Calculated properties

| Compound | Space group | Case | Theory | Remark | Result | measured |
|---|---|---|---|---|---|---|
| barium manganese tetrafluoride (BaMnF4) | Cmc21 | - | AM05 | - | cell parameter a 4.210 Å; lattice parameter b 15.229 Å; cell length c 5.984 Å | a = 4.237, b = 15.17, c = 6.021 Å (296 K, diffraction, on the paper's own axes) |
| wolframite-type MgMoO4 | P2/c | - | RPBE | of the electrons alone, at long wavelengths | refractive index n 2.15; Δn 0.276 | MgMoO4 (C2/m): refractive index 1.82 (powder, at 589 nm, least principal value, grain immersion in white light) |
| chalcopyrite manganese germanium diarsenide | - | - | optB88-vdW | - | V/N 23.5 Å³/atom | - |
| monoclinic hafnium dioxide | - | single point on the r2SCAN geometry | evGW0 | - | theoretical min. direct gap 6.52 eV | smallest direct gap 5.61 eV (monoclinic, powder, 300 K, diffuse reflectance) |